First-principles data

| Formula | Space group | Theory | Volume [A^3/atom] | experiment |
|---|---|---|---|---|
| Sc₁₀NiZn₃ | P6₃/mmc | r2SCAN meta-GGA | 20.9 | - |
| C4H18B10N2 | C2/c | r²SCAN+rVV10 | 8.5 | volume = 8.90 Å³/atom (95 K, diffraction) |
| Y6SbTe2Se3 | C2/m | r²SCAN+rVV10 | 26.3 | - |
| Ni-MOF-74 (C₈H₂Ni₂O₆) | - | r²SCAN+rVV10 | 23.6 | - |
| Y₃RhAu₂Zn₃ | P6̄2m | r2SCAN meta-GGA | 20.1 | - |
| V2RuIr5 | Amm2 | r2SCAN meta-GGA | 13.7 | - |
| Hf3Rh4Ag | R-3m | r2SCAN meta-GGA | 16.6 | - |
| Rb₃La₃NpO₈ | R3̄m | r2SCAN meta-GGA | 20.7 | - |
| VPd₆Hg | P4/mmm | r2SCAN meta-GGA | 15.3 | - |
| La₂IrZnIn | P2₁/m | r2SCAN meta-GGA | 25.8 | - |
| Cs₄SnSiSe₆ | Cm | r²SCAN+rVV10 | 37.8 | - |
| YSc2MgZn4 | R-3m | r2SCAN meta-GGA | 19.3 | - |
| Ca₂Rh₂GaSn₃ | Cm | r2SCAN meta-GGA | 21.4 | - |
| mückeite (BiCuNiS₃) | - | r2SCAN meta-GGA | 19.1 | - |
| Cs₈Au₃HBr₄ | R3̄m | r²SCAN+rVV10 | 45.1 | - |
| Zr₃PSe₃ | P2₁/m | r2SCAN meta-GGA | 22.3 | - |